Computed values

LaIn2 (Imma) by r2SCAN meta-GGA -> rms displacement of La along the a axis at 298 K 0.096 Å, u_rms(La) along b at 298 K 0.087 Å, rms displacement of La along c at 298 K 0.100 Å, rms displacement of In along the a axis at 298 K 0.096 Å, u_rms(In) along b at 298 K 0.123 Å, rms displacement of In along c at 298 K 0.108 Å
claudetite (As2O3), holes by HSE06 with spin–orbit coupling -> maximum PF/τ at room temperature 10 ×10¹⁰ W/(m K² s), maximum PF/τ at 600 K 18 ×10¹⁰ W/(m K² s), maximum PF/τ at 900 K 23 ×10¹⁰ W/(m K² s)
BaVO2(PO4) (P2_1/c, #14), calculated at 600 K by r2SCAN meta-GGA -> lattice thermal conductivity 1.1 W/m·K, κ_lat without phonon-isotope scattering 1.2 W/m·K, lattice thermal conductivity at a grain size of 100 nm 1.1 W/m·K, lattice contribution to the thermal diffusivity 0.43 mm²/s, volumetric heat capacity at constant volume 2.65 MJ/(m³ K), anharmonic linewidth/frequency (heat-capacity-weighted, %) 5.6
MgSiO3 orthopyroxene by r2SCAN meta-GGA -> average Mg vibrational frequency ωav 326 cm⁻¹, average Si vibrational frequency ωav 592 cm⁻¹, average O vibrational frequency ωav 526 cm⁻¹
LiBiPd2O4 (P4/nmm), holes by r2SCAN with spin–orbit coupling (remark: The undoped crystal's own electrons and holes change the coefficient by 10 μV/K or more up to 10¹⁸ per cm³ at 600 K and up to 10¹⁹ at 900 K, and the second set's often at heavier doping and lower temperature too. Those values, of which some even have their sign reversed, hang on the gap, and on giving electrons and holes the same relaxation time. r2SCAN usually makes a gap too narrow. HSE06 gives these bands a gap of 1.66 eV) -> maximum PF/τ at room temperature 3.8 ×10¹⁰ W/(m K² s), maximum PF/τ at 600 K 10 ×10¹⁰ W/(m K² s), maximum PF/τ at 900 K 18 ×10¹⁰ W/(m K² s)
chalcopyrite LiInSe2 (I-42d, #122), holes by r2SCAN with spin–orbit coupling -> thermopower at 900 K for a doping level of 1e+18 cm⁻³ 713 uV/K, thermopower at 900 K for a doping level of 1e+19 cm⁻³ 515 uV/K, thermopower at 900 K for a doping level of 1e+20 cm⁻³ 321 uV/K, thermopower at 900 K for a doping level of 1e+21 cm⁻³ 148 uV/K
K2Ca(CO3)2 (R-3m) by HSE06 hybrid DFT -> clamped-ion dielectric permittivity ε(∞) 2.40, refraction index 1.55, Δn 0.150, optical reflectivity at photon energies below Eg 0.047, αe 11.4 Å³ per formula unit [experimental value: refractive index 1.453 (at 589 nm, along c)]
AlPS4 (I222) by r2SCAN+rVV10 -> 1D u_rms(Al) at 0 K 0.061 Å, 1D u_rms(P) at 0 K 0.052 Å, 1D u_rms(S) at 0 K 0.064 Å
SrCoB (P4/nmm, #129) by r2SCAN meta-GGA -> ωp (E ∥ a) 2.1 eV, c-axis plasma frequency 1.4 eV
Na6(PO4)2·H2O (C2/c, #15) by HSE06 hybrid DFT -> clamped-ion dielectric permittivity ε(∞) 2.26, refraction index 1.50, Δn 0.026, optical reflectivity at photon energies below Eg 0.040, αe 14.9 Å³ per formula unit [experimental value: Na6(PO4)2(H2O)1 (phase not stated): refractive index 1.525 (at 589 nm, along c)]
Sr5OS4 (I4) by r2SCAN and r2SCAN+rVV10 -> static relative permittivity 13.4
BiSc2RuO8 (Cmmm, #65) by r2SCAN meta-GGA -> 1D u_rms(Bi) at 0 K 0.028 Å, 1D u_rms(Sc) at 0 K 0.041 Å, 1D u_rms(Ru) at 0 K 0.029 Å, 1D u_rms(O) at 0 K 0.056 Å